First-principles data

| compound | symmetry | system | theory | remark | result | experimental value |
|---|---|---|---|---|---|---|
| cubic LaAgAlIn | No. 216 | - | MACE-MPA-0 (machine-learned potential) | - | longitudinal wave speed c_L in a polycrystal 3.460 km/s; shear sound speed (polycrystalline) 1.576 km/s; Debye temperature from elastic wave velocities 185.3 K | - |
| tetragonal TaIr | No. 123 | - | PET-OMAD-S (machine-learned potential) | - | lowest zone-center optical phonon frequency (negative if imaginary) 132.1 cm^-1 | - |
| tetragonal FeRh4 | No. 87 | - | DFT (PBEsol) | not the ground state | magnetization M 0.61 μB/atom | - |
| monoclinic GaVO4 | No. 12 | - | WC | doubtful: it includes the strain energy of another functional's geometry | formation energy per atom -2.20 eV per atom | - |
| orthorhombic NbRuIrCo | No. 47 | ε_biax = +0.8% in the (001) plane | HSE03+SOC | - | average volume per atom 13.7 Å³/atom | - |
| hexagonal Mo3Rh2Co | No. 187 | - | MACE-MPA-0 (machine-learned potential) | - | average volume per atom 14.3 Å³/atom | - |
| Ba2LaRuO6 | R-3 | -1% uniaxial strain along [11-20] | mTASK | not the ground state | magnetization M 0.30 μB/atom | - |
| Li2AgAsS4 | I-42m | +3% biaxial strain in the (100) plane | HSE03+SOC | - | calculated minimum direct band gap 2.581 eV | - |
| rhombohedral CuSnS3 | No. 148 | uniaxial [0001] strain of -2.25% | rVV10 | - | electronic density of states near the Fermi level (within about 0.2 eV) 0.843 states/eV per atom; energy difference ΔE with respect to the unstrained lattice 1.035 meV/atom; uniaxial stress σ (positive in tension) -0.667 GPa | - |
| orthorhombic ordered ScAs0.25Sb0.75 | No. 65 | - | r2SCAN+SOC | - | electronic density of states near the Fermi level (within about 0.2 eV) 0.141 states/eV per atom | - |
| trigonal Ga3Al2BN6 | No. 156 | - | HISS | - | electron band mass 0.36 m_e | - |
| tetragonal Cs2TlVSe4 | No. 121 | at a pressure of 1 GPa | mBEEF | - | average volume per atom 35.8 Å³/atom | - |
| rhombohedral ScIn2AlN4 | No. 166 | - | OFR2 | - | average volume per atom 11.2 Å³/atom | - |
| NiAs-type IrSn | - | - | LAK | - | average volume per atom 20.2 Å³/atom | volume 19.05 Å³/atom (diffraction) |
| orthorhombic MgCdZnSe3 | No. 44 | - | DFT (PBEsol) | doubtful | ⟨ε_∞⟩ 6.482; mean long-wavelength refractive index 2.546 | - |
| WVC2 | Pmm2 | - | HISS | without LO-TO splitting | highest-frequency Γ mode without LO–TO splitting 678 cm^-1 | - |
| HfPdGa | P-6m2 | - | r2SCAN meta-GGA | - | formation energy per atom -0.70 eV per atom | - |
| L12 CoPt3 | - | ε_biax = +1.5% in the (001) plane | r2SCAN meta-GGA | without LO-TO splitting | highest-frequency Γ mode without LO–TO splitting 196 cm^-1 | - |
| CaZrPbO5 | P-1 | - | DFT (PBEsol) | - | K_0 129 GPa | - |
| tetragonal Cu4SnSb | No. 123 | - | PET-OMat-S (machine-learned potential) | without LO-TO splitting | highest-frequency Γ mode without LO–TO splitting 199 cm^-1 | - |
| orthorhombic Ba2AuSb | No. 38 | - | rVV10 | - | electronic density of states near the Fermi level (within about 0.2 eV) 0.373 states/eV per atom; mean Fermi velocity ⟨v_F⟩ 2.373 10⁵ m/s | - |
| tetragonal Mo2Co | No. 140 | - | DFT (PBEsol) | - | formation energy per atom 0.00 eV per atom | - |
| monoclinic SnWS4 | No. 10 | - | r2SCAN+rVV10 | - | mass density 5.627 g/cm^3; mean nearest-neighbour distance 2.435 angstrom; a 5.655 angstrom; lattice constant b 3.457 angstrom; cell parameter along the c axis 6.508 angstrom; ∠(a, c) of the conventional cell 92.32 ° | - |
| trigonal Cd2Zn2S3Te | No. 156 | lattice fixed to that of Mg2Zn2S3Te | DFT (PBEsol) | - | lowest zone-center optical phonon frequency (negative if imaginary) 20.10 cm^-1 | - |
| monoclinic LuScTiCo3 | No. 12 | - | MACE-MPA-0 (machine-learned potential) | - | VRH shear modulus G 47.72 GPa; Hill Young's modulus E_H 124.8 GPa; maximum zone-centre vibrational frequency of the computational cell 246.8 cm^-1; energy of mixing ΔE_mix (reference states: Sc2TiCo3 and Lu2TiCo3, both in space group Cmmm) 10.30 meV/atom; Poisson's ratio (Hill) 0.307; longitudinal wave speed c_L in a polycrystal 4.604 km/s | - |
| rhombohedral Mg2SnGeO6 | No. 146 | - | SevenNet-l3i5 (machine-learned potential) | without LO-TO splitting | highest-frequency Γ mode without LO–TO splitting 637 cm^-1 | - |
| tetragonal ScGe2NbO8 | No. 119 | lattice fixed to that of YGe2NbO8 | HSE06+BSE | - | exciton binding energy (lowest direct state) 0.778 eV; E_opt (first bright exciton) 3.978 eV; refractive index at λ = 589 nm from the Bethe–Salpeter equation 2.294 | - |
| vacancy-ordered double perovskite Rb2SnCl6 | - | - | HSE06 hybrid DFT | - | calculated minimum direct band gap 3.888 eV | optical gap 4.42 eV (powder, diffuse reflectance) |
| CsKRb2Li4Te4 | I4mm | - | DFT (PBEsol) | - | electron band mass 0.23 m_e | - |
| rhombohedral WTa2VC3 | No. 160 | - | SevenNet-0 (machine-learned potential) | - | K_0 217 GPa | - |
| monoclinic C2H3AgClN | No. 11 | at a pressure of 4.5 GPa | PBEsol+D3 | - | calculated minimum direct band gap 2.659 eV | - |
| Pd3AgAu2O6 | P2/m | - | MACE-MPA-0 (machine-learned potential) | - | formation energy per atom -0.41 eV per atom | - |